## NiAgAl₂ in R3̄m, rhombohedral, (112̄0) slab, film thickness 5.6 Å
WC results
computed band gap E_g: 0.0 eV

## NaSrAs in P6̄2m, hexagonal, (101̄0) slab, film thickness 13.5 Å
GGA-PBEsol results
CBM depth below vacuum: 2.3 eV

## GeHfN2O in Cm
GGA-PBE results
average electron effective mass: 0.51 m_0

## CdZn₅S₃Te₃ in P3m1, trigonal, As_Te (next to 1 Cd and 3 Zn), 1 out of 9
AM05 results
remark: doubtful: it includes the strain energy of another functional's geometry
substitution energy E_sub: 0.5 eV

## Ga₃AsSb₂ in P3m1, trigonal
PET-OMat-S (machine-learned potential) results
enthalpy of formation: -0.2 eV atom⁻¹

## 3R-calcium disilicide, As_Si, 1 out of 32
PBEsol+D3(BJ) results
remark: doubtful
N(E) within ~0.4 eV of E_F: 0.262 states/eV per atom

## Ga₄AlAs₅ in Cm, monoclinic, neutral Asᵢ, 30-atom cell, chemical potentials of the pure elements
MACE-MPA-0 (machine-learned potential) results
formation energy: 2.8 eV

## SiGe₅N₈ in Pm, monoclinic, neutral V_Ge (site 4 of 5), 28-atom cell, chemical potentials of the pure elements
GGA-PBEsol results
formation energy: 9.6 eV

## Si₄GeC₃ in P4̄3m, cubic, N_Ge, 1 out of 4
r2SCAN+rVV10 results
remark: doubtful: it includes the strain energy of another functional's geometry
substitution energy E_sub: -4.9 eV

## In₂NP in P3m1, trigonal, neutral V_N, 36 atoms per supercell
GGA-PBEsol results
average outward breathing displacement of the defect's nearest neighbours: -0.005 Å
max. displacement of host atoms: 0.650 Å

## zincblende indium(III) arsenide, neutral V_As, in the arsenic-rich limit, using a cell of 32 atoms
r²SCAN results
remark: doubtful: it includes the strain energy of another functional's geometry
formation energy: 3.3 eV

## 3R-indium zinc sulfide, Sb_S (next to 3 In), 25% Sb doping
r2SCAN+D3(BJ) results
unit-cell parameter a: 3.848 Å
unit-cell parameter c: 39.20 Å
mean dopant-site bond length (CN = 3): 2.862 Å
change in average atomic volume: 5.570 %

## half-Heusler TiCoAs in F-43m
GGA-PBE results
remark: doubtful
average high-frequency dielectric constant: 19.47
zero-frequency electronic refractive index (directional average): 4.413

## Sr₂F₃Cl in R3m, rhombohedral, (112̄0) slab, film thickness 4.2 Å
GGA-PBE results
CBM depth below vacuum: 1.7 eV

## PdAu, film with its surfaces parallel to the (112̄0) planes, thickness ≈ 8 Å
DFT-LDA results
N(E) within ~0.2 eV of E_F: 0.943 states/eV per atom

## In4As3N in Pm-3m
PET-OMAD-S (machine-learned potential) results
remark: doubtful: the cell and its end members may not have kept one structure
formation energy referenced to the Fm3̄m phases of InN and InAs: 283.3 meV atom⁻¹

## Bi₄Se₅S in Pm, monoclinic
DFT-LDA results
remark: doubtful: it includes the strain energy of another functional's geometry
formation energy referenced to the R3̄m phases of Bi₂S₃ and Bi₂Se₃: 6.657 meV atom⁻¹

## 2H-ScCuO₂, (112̄0) slab, film thickness 4.9 Å
HSE results
ionization potential: 4.8 eV

## ScInN₂ in P4/mmm, tetragonal, (110) slab, film thickness 9.1 Å
GGA-PBE results
remark: doubtful: it includes the strain energy of another functional's geometry
surface energy per unit area: 0.8 J/m²

## CoCuO₄ in Cmmm, orthorhombic
GGA-PBEsol results
unit-cell parameter a: 6.044 Å
unit-cell parameter b: 6.194 Å
unit-cell parameter c: 2.904 Å
ρ: 5.697 g/cm^3
mean nearest-neighbour distance: 1.831 Å
average bond length from Cu to its 6 closest atoms: 1.917 Å

## CdI2-type germanium diiodide in P3̄m1, trigonal, freestanding sheet, 4-layer-thick film
rev-vdW-DF2 results
average electron effective mass: 0.21 m_0

## CsTiBr₃ in P6₃/mmc, hexagonal
GGA-PBEsol results
unit-cell parameter a: 7.685 Å
unit-cell parameter c: 5.851 Å
ρ: 4.666 g/cm^3
mean nearest-neighbour distance: 2.846 Å
average bond length from Ti to its 8 closest atoms: 2.708 Å
measured: a = 7.656, c = 6.357 Å (diffraction)

## SnPb₃S₄ in Pm3̄m, cubic
r²SCAN results
G_VRH: 31.65 GPa
aggregate Young's modulus Y (VRH): 80.27 GPa
Poisson's ratio (Voigt–Reuss–Hill average): 0.268
polycrystalline longitudinal elastic wave velocity v_l: 3.812 km/s
transverse elastic wave velocity in the polycrystal: 2.145 km/s
Debye temperature from elastic constants: 239.2 K

## Hf₂SSeTe₂ in P3m1, trigonal, Cl_S, 1 out of 4
PBE+D3(BJ) results
unit-cell parameter a: 3.696 Å
unit-cell parameter c: 13.19 Å
mean dopant-site bond length (CN = 3): 2.705 Å
change in average atomic volume: 0.333 %

## NbWS₂Se₂, neutral Se_S (next to 1 Nb and 2 W) in a sheet, 36 atoms per supercell
r²SCAN results
N(E) within ~0.4 eV of E_F: 0.440 states/eV per atom

## Cd₂ZnTe₃ in C2, monoclinic
GGA-PBEsol results
volume: 32 Å³/atom

## tungsten mononitride (WN) in P6₃/mmc, hexagonal
WC results
N(E) within ~0.4 eV of E_F: 0.332 states/eV per atom

## C54 TiSi2 in Fddd, (010) surface, 10.2 Å film
GGA-PBEsol results
mean nearest-neighbour distance: 2.502 Å
vertical distance between the film's topmost and bottommost nuclei: 9.234 Å
shortest interatomic contact: 2.478 Å

## CdS in P63mc, (10-10) surface, 10.9 Å film
WC results
surface energy per unit area: 0.5 J/m²

## Pt₃NiSi₄ in Pm, monoclinic, Ge_Si (next to 2 Ni and 4 Pt), 1 out of 16
r²SCAN results
remark: doubtful: it includes the strain energy of another functional's geometry
substitution energy E_sub: 0.5 eV

## Hf₂S₂SeTe in Pm, monoclinic, freestanding sheet, 1L
r2SCAN+D3(BJ) results
energy of cleavage: 0.3 J/m²

## TiSSe in P3m1, trigonal, freestanding sheet, 2-layer-thick film
DFT-LDA results
energy of cleavage: 0.3 J/m²